MS-B86bl gives cubic MnPt2Li [No. 225] (remark: not the ground state) a formation energy of -0.54 eV per atom.
DFT (PBEsol) predicts that orthorhombic Ta3SnC [No. 63] has a volume of 15.8 Å³ per atom.
LDA+U gives monoclinic BaFeSeO6 [No. 5] (↑↓↑↓ spin order) a largest spin moment on one atom of 3.275 μB.
HISS predicts that hexagonal Y3PdNiCuSi3 [No. 174] (+2.4% (0001) biaxial strain, out-of-plane dimension fixed) has a calculated band gap of 0.00 eV.
HSE12 gives CoCu2Ni2 [I4mm] a calculated band gap of 0.00 eV.
DFT (PBEsol) predicts that Fe4Cu3Pt2 [Imm2] has a calculated band gap of 0.00 eV.
MACE-MPA-0 (machine-learned potential) gives orthorhombic HfZr3Co4 [No. 47] a formation energy of -0.31 eV per atom.
HSE06 hybrid DFT predicts that tetragonal Cu3Ga2Sb [No. 123] has a calculated band gap of 0.00 eV.
DFT (PBEsol) gives A15 V3Pd [Pm-3n] a formation energy of -0.16 eV per atom.
DFT-LDA gives cubic NiSe2 [No. 205] (remark: doubtful: it includes the strain energy of another functional's geometry) a formation energy of -0.25 eV per atom. Experimentally, it has a formation enthalpy of -109 kJ/mol (give or take 0.044, at 298 K).
PET-OMat-S (machine-learned potential) predicts that hexagonal FeGa2Al6 [No. 189] has a formation energy of -0.12 eV per atom.
r2SCAN+D3(BJ) predicts that monoclinic ZrSe3 [No. 11] (+1.5% [010]/[100] shear strain) has an energy relative to the unstrained cell of 0.447 meV/atom and a shear stress of 0.400 GPa.